Calculations on GeSiO4 (space group P-3m1) with rigid-ion Morse (force field) yield an atomic volume of 18.9 A^3/atom.
Calculations on trigonal InGaAlSb3 (space group P3m1) with DFT-PBE yield an atomic volume of 32.0 A^3/atom.
With DFT-PBE, we obtain for trigonal YGa2N3 (space group P3m1) (remark: doubtful) a hole effective mass (harmonic mean over directions) of 1.125 mₑ.
Calculations on simple cubic Bi with SCAN yield an atomic volume of 33.9 A^3/atom. Measurements on Bi (R-3m) find a volume of 35.39 Å³/atom (diffraction).
With DFT-PBE, we obtain for YVSi3 (space group P63/mmc) an atomic volume of 16.9 A^3/atom.
Calculations on tetragonal VTaO4 (space group P-4m2) with DFT-PBE (remark: doubtful: the gap is so narrow that the bands may be inverted) yield a hole effective mass (harmonic mean over directions) of 2.268 mₑ.
With DFT-PBEsol, we obtain for 2H-AlN (remark: without LO-TO splitting) a highest optical phonon frequency at Γ of 715 1/cm. As measured, AlN (F-43m) has a highest zone-centre phonon of 646 cm⁻¹ (film, infrared spectroscopic ellipsometry).
Calculations on monoclinic AgAu3S2 (space group C2/m) with HSE06@PBE yield a calculated smallest direct gap of 1.165 eV.